Calculated properties

Al3 As1 P2 (#119)
functional: DFT (LDA)
bulk modulus B$_{0}$: 85 GPa

Ga1 Hf1 Zn2 (#123)
functional: DFT (r2SCAN)
bulk modulus B$_{0}$: 117 GPa

boron nitride (#225)
functional: DFT (LDA)
bulk modulus B$_{0}$: 413 GPa
experimental value: BN (cubic, F-43m): bulk modulus 369 GPa

Ga4 S1 Se2 Te1 (#156)
functional: MACE-MPA-0+D3(BJ) (machine-learned potential)
bulk modulus B$_{0}$: 33 GPa

C2 Hf1 Si1 (#156)
functional: DFT (PBEsol)
bulk modulus B$_{0}$: 177 GPa

magnesium germanium nitride (#160)
functional: PET-OMat-S (machine-learned potential)
bulk modulus B$_{0}$: 125 GPa

Ga2 Sc1 Ta1 (#31)
functional: PET-OMat-S (machine-learned potential)
bulk modulus B$_{0}$: 114 GPa

Ca4P2O (I4/mmm)
functional: r²SCAN+rVV10
bulk modulus B$_{0}$: 68 GPa

Hf1 N2 Zr1 (#187)
functional: DFT (PBEsol)
bulk modulus B$_{0}$: 275 GPa

aluminium phosphide (#216), on the lattice of AlAs
functional: optB88-vdW
bulk modulus B$_{0}$: 47 GPa
experimental value: unstrained AlP (F-43m): bulk modulus 95 GPa

boron arsenide (#194)
functional: DFT (LDA)
bulk modulus B$_{0}$: 63 GPa
experimental value: BAs (zinc blende, F-43m): bulk modulus 148 GPa

fcc copper
functional: DFT (PBE)
bulk modulus B$_{0}$: 135 GPa
experimental value: bulk modulus 140 GPa (cold-drawn)

BeTeO4 (I-4)
functional: DFT (PBEsol)
bulk modulus B$_{0}$: 22 GPa

CdZn2O3 (P63mc)
functional: DFT (r2SCAN)
bulk modulus B$_{0}$: 129 GPa

Au3 Co3 Fe2 (#99)
functional: EAM (force field)
remark: doubtful: it relaxed to a cell whose proportions differ from the given one's by over 8%
bulk modulus B$_{0}$: 172 GPa

O6 Pb1 Sr2 Ti1 (#225)
functional: MACE-MPA-0+D3(BJ) (machine-learned potential)
bulk modulus B$_{0}$: 143 GPa

magnesiochromite (magnesium chromite)
functional: DFT (PBEsol)
remark: not the ground state
bulk modulus B$_{0}$: 186 GPa
experimental value: bulk modulus 189 GPa (spinel)

Ge2 Pd1 Si2 Ti3 (#6)
functional: MACE-MPA-0 (machine-learned potential)
bulk modulus B$_{0}$: 104 GPa

CuPt-ordered In2AsSb (R3m)
functional: DFT (PBE)
bulk modulus B$_{0}$: 41 GPa

B1 In1 N1 P1 (#187)
functional: PBE+D3
bulk modulus B$_{0}$: 64 GPa

Fe1 Mn1 Ni1 Pt1 (#47)
functional: MACE-MPA-0 (machine-learned potential)
bulk modulus B$_{0}$: 183 GPa

Ag1 Ba2 In1 O4 (#123)
functional: SevenNet-0 (machine-learned potential)
bulk modulus B$_{0}$: 71 GPa

Ge1 Pt1 Zr1 (#216)
functional: DFT (LDA)
bulk modulus B$_{0}$: 172 GPa

Co1 Ta1 Ti1 (#156)
functional: EAM (force field)
bulk modulus B$_{0}$: 143 GPa

Ga1 Mn3 Zn2 (#123)
functional: PET-OMat-S (machine-learned potential)
bulk modulus B$_{0}$: 97 GPa

B1 In2 O1 V4 (#164)
functional: PET-OMat-S (machine-learned potential)
remark: doubtful: it relaxed to a cell whose proportions differ from the given one's by over 8%
bulk modulus B$_{0}$: 97 GPa

wurtzite indium(III) arsenide (#186)
functional: DFT (LDA)
bulk modulus B$_{0}$: 59 GPa
experimental value: InAs (F-43m): bulk modulus 61 GPa

4H-germanium (#194)
functional: vdW-DF-cx
bulk modulus B$_{0}$: 64 GPa
experimental value: Ge (diamond, Fd-3m): bulk modulus 77.2 GPa (298 K)

α-tin
functional: DFT (PBE)
bulk modulus B$_{0}$: 37 GPa
experimental value: bulk modulus 42.6 GPa (α (diamond cubic))

B3 Co1 Ni2 (#12)
functional: PET-OMat-S (machine-learned potential)
bulk modulus B$_{0}$: 269 GPa

O6 Pb1 Sn2 Sr1 (#123)
functional: MACE-MPA-0 (machine-learned potential)
bulk modulus B$_{0}$: 141 GPa

Ba2 Nb1 O6 Ti1 (#123)
functional: SevenNet-0 (machine-learned potential)
bulk modulus B$_{0}$: 155 GPa